Calculated properties

Hf3TaN4 (space group P4/mmm) | MACE-MPA-0 (machine-learned potential) | volume 11.5 Å³/atom
CsCl-type VRu | LAK | volume 13.8 Å³/atom; vs measured: volume 13.50 Å³/atom (diffraction)
MoGaSb (space group I4mm) | DFT (PBEsol) | volume 16.9 Å³/atom
W2B (space group I4/mcm), -0.75% biaxial strain in the (110) plane | OFR2 | volume 12.1 Å³/atom; vs measured: unstrained W2B (I4/mcm): volume 12.26 Å³/atom (diffraction)